compound, symmetry, expt., theory, result
NaHgF3, #161, -, DFT (r2SCAN), theoretical energy band gap 2.14 eV
ZnZrNb2O8, #3, -, the Bethe-Salpeter equation (on r2SCAN's bands), total oscillator strength f_tot of the first bright exciton 0.28 per nm³; energy of the lowest singlet exciton relative to the lowest triplet 74.6 meV; polarization-maximized oscillator strength of the lowest bright excitonic transition 0.9 per nm³; lowest singlet exciton binding energy from the Bethe–Salpeter equation 0.721 eV; splitting between the lowest singlet and the lowest bright exciton 0.000 meV; energy spacing from the lowest singlet exciton (S_1) to the first nondark one 0.000 meV
Cs2AgGeBr4Cl2, I4/mmm, -, r2SCAN+rVV10, volumetric mass density 4.64 g/cc; energy relative to competing phases 8 meV atom⁻¹; cohesive energy of the solid 3.05 eV per atom; DOS at the Fermi level 0.13 per eV per atom
Sr2PdO3, Immm, volume = 15.05 Å³/atom (diffraction), DFT (r2SCAN), volume 15.1 Å^3/atom
Cd2SCl2, I-4m2, -, the Bethe-Salpeter equation (on r2SCAN's bands), lowest singlet exciton binding energy from the Bethe–Salpeter equation 0.287 eV; splitting between the lowest singlet and the lowest bright exciton 0.000 meV; total oscillator strength f_tot of the first bright exciton 1.11 per nm³
alpha-Ti2O3, -, -, r2SCAN+rVV10, r2SCAN (∂p/∂T)_V at 300 K 4.02 MPa/K
CuHgAlCl6, #5, -, r2SCAN+D4, volumetric mass density 3.65 g/cc; energy relative to competing phases 46 meV atom⁻¹
PbClF, #189, PbClF (P4/nmm): formation enthalpy = -534.7 kJ/mol (298 K), hybrid DFT (HSE06), E_f -1.75 eV per atom